DFT results

Compound; Space group; Theory; Result; expt.
Nb10Si3B3; Fmm2; r2SCAN meta-GGA; "Nb 4d orbital occupancy per atom 4.2; EF-referenced center of mass of the occupied Nb 4d partial DOS -2.21 eV; Si 3p orbital occupancy per atom 2.8; EF-referenced center of mass of the occupied Si 3p partial DOS -3.33 eV; B 2p orbital occupancy per atom 2.5; EF-referenced center of mass of the occupied B 2p partial DOS -3.08 eV"; -
ScZrPd2; P4/mmm; r2SCAN meta-GGA; "principal EFG component Vzz at the Sc site 1.12 ×10²¹ V/m²; η of the EFG at Sc 0.00; modulus of the scandium nuclear quadrupole coupling e²Qq/h 5.96 MHz; highest nuclear quadrupole resonance frequency of scandium 1.28 MHz; principal EFG component Vzz at the Zr site -0.84 ×10²¹ V/m²; η of the EFG at Zr 0.00"; -
GaCrTe3; P21/m; r²SCAN+rVV10; "effective hole mass for density of states calculations 0.80 m₀; Nv at 300 K 1.8e+19 cm^-3; energy separation to the next valence band of the same spin 0.15 eV"; -
NaGaSi2O6 clinopyroxene; -; r2SCAN meta-GGA; bulk modulus K 129 GPa; bulk modulus = 122 GPa (clinopyroxene, 300 K)